DFT results

Within G0W0@r²SCAN, O5 Se1 Y2 [P-1, triclinic] is found to have a bandgap calculated with G0W0 of 6.33 eV. LiClO3 (lithium chlorate) [R-3, rhombohedral] was studied in G0W0@r²SCAN, where its bandgap calculated with G0W0 equals 8.57 eV. defect chalcopyrite cadmium selenogallate was studied in G0W0@r²SCAN, where its bandgap calculated with G0W0 equals 2.56 eV. When it is measured, the band gap is 2.43 eV (single crystal, photoelectric measurements). PtP2S6 [C2] was studied in G0W0@r²SCAN, where its bandgap calculated with G0W0 equals 1.95 eV. Within G0W0@r²SCAN, InSnF3 [R-3] (against: Si) is found to have a bandgap calculated with G0W0 of 3.77 eV. As4 I1 Na1 O6 [P6/mmm, hexagonal] was studied in G0W0@r²SCAN, where its bandgap calculated with G0W0 equals 4.62 eV. As1 F9 Pb1 [C2/c, monoclinic] was studied in G0W0@r²SCAN, where its bandgap calculated with G0W0 equals 4.68 eV. Within G0W0@r²SCAN, tetragonal BiOCl [P4/nmm] is found to have a bandgap calculated with G0W0 of 4.02 eV. When it is measured, the optical gap is 3.36 eV (at an unstated temperature, by diffuse reflectance, on a powder of 21 nm crystallites).